DFT results

Cd2 Sb2 Sr1 in P$\bar{3}$m1 / DFT-PBEsol / volume: 30 Å³ per atom [experiment: volume = 30.04 Å³/atom (diffraction)]
SnSi3 in P3m1 / GFN1-xTB (tight binding) / volume: 24 Å³ per atom
Au2 Cu1 Sn1 in P$\bar{6}$m2 / PET-OMat-S (machine-learned potential) (remark: doubtful: it relaxed to a cell whose proportions differ from the given one's by over 8%) / volume: 21 Å³ per atom
Ge1 O8 Ti3 in P2/m / DFT-PBEsol / volume: 10 Å³ per atom
Ir1 Na4 O6 Ru1 in C2, +0.5% uniaxial strain parallel to [100] / DFT-PBEsol / volume: 11 Å³ per atom
SnSi4Ge5 in I-4m2 / SevenNet-0 (machine-learned potential) / volume: 23 Å³ per atom
Si1 Sn1 in P6$_{3}$mc / optB88-vdW / volume: 28 Å³ per atom
KNbH3 in Pm-3m, -1% biaxial strain in the (111) plane / DFT-PBEsol / volume: 12 Å³ per atom